Within r2SCAN meta-GGA, GaP4Sb3 in P3m1 is found to have an average volume per atom of 31 Å³ per atom. Within GGA-PBEsol, AgNdNi4 in F-43m (remark: doubtful) is found to have an average volume per atom of 14 Å³ per atom. Within DFT-LDA, AgBa2O4 in I4/mmm is found to have an average volume per atom of 15 Å³ per atom. ordered CaS0.5Te0.5 in P4/mmm was studied in r2SCAN meta-GGA, where its average volume per atom equals 28 Å³ per atom. HfN4NbTi2 in P3m1 was studied in GGA-PBEsol, where its average volume per atom equals 10 Å³ per atom. Within HSE06 hybrid DFT, CsTl2InCl6 in R3 is found to have an average volume per atom of 36 Å³ per atom. Ni3W4 in P6/mmm was studied in PET-OMat-S (machine-learned potential), where its average volume per atom equals 14 Å³ per atom. rutile-type zirconia in P4_2/mnm (biaxial ε_∥ = +3%, (001) plane) was studied in rigid-ion Morse (force field), where its average volume per atom equals 13 Å³ per atom. Experimentally, unstrained ZrO2 (P21/c) has a volume of 11.73 Å³/atom (298 K, diffraction). BaBr6LaNa in P3 was studied in r2SCAN meta-GGA, where its average volume per atom equals 31 Å³ per atom. diamond-cubic Ge in Fd-3m was studied in GGA-PBEsol, where its average volume per atom equals 23 Å³ per atom. Measurements on Ge (Fd-3m) find a volume of 22.63 Å³/atom (298 K, diffraction). Sr2SnO2Se2 in C2/m was studied in SevenNet-l3i5 (machine-learned potential), where its average volume per atom equals 22 Å³ per atom. Ag4O4PbSr in C2 was studied in OFR2, where its average volume per atom equals 18 Å³ per atom. AuCo2Hf in P4/mmm was studied in GGA-PBEsol, where its average volume per atom equals 14 Å³ per atom. AuIrMnPt in Pmmm was studied in r2SCAN meta-GGA, where its average volume per atom equals 15 Å³ per atom. ordered ZnS0.4Te0.6 in R3m was studied in PET-OMat-S (machine-learned potential), where its average volume per atom equals 26 Å³ per atom. Within PET-MAD-S 1.6 (machine-learned potential), Sn4Sr in I4/mmm is found to have an average volume per atom of 32 Å³ per atom. In the lab, Sn4Sr (Cmcm) shows a volume of 28.32 Å³/atom (293 K, diffraction).